Computed values

Task: estimate the PBE result for Ba2NbMo3P4 (#132).
Answer: density 6.08 g/cm³, energy above competing phases 50 meV/atom, cohesive energy 5.10 eV/atom and states at Fermi level 0.51 per eV per atom

In the lab, NbRhSn (F-43m) shows a volume of 19.21 Å³/atom (diffraction).
Q: What does r2SCAN+rVV10 give for NbRhSn half-Heusler?
A: The volume is 19.4 Å³ per atom.

Q: What does r2SCAN+rVV10 give for Sr2SnSe3 (#44)?
A: The volume is 29.7 Å³ per atom.

Task: estimate the VASP (PBE) result for In4P3As on +0.5%-strained InAs (cation first) (remark: positive if it keeps its carrier in the second material).
Answer: valence band offset 0.139 eV and conduction band offset 0.355 eV

Task: estimate the r2SCAN result for Ba2Pt2Ag(010) (#64).
Answer: surface energy 0.58 J/m²

Task: estimate the r2SCAN result for BaAuSi (#198).
Answer: magnetic moment 0.00 μB per atom

Q: What does our DFT code (r2SCAN) give for Ag(100)|NiO|NiO at −0.4% strain?
A: The work function is 3.72 eV, the ordering energy is 94.7 meV, the film's stress is 4.12 N/m and the work of separation is 0.950 J/m².

Q: What does VASP (rev-vdW-DF2) give for ATO-type SiO2 at 322 K and 1.6 bar (20% Xe in Kr)?
A: The selectivity is 20.9.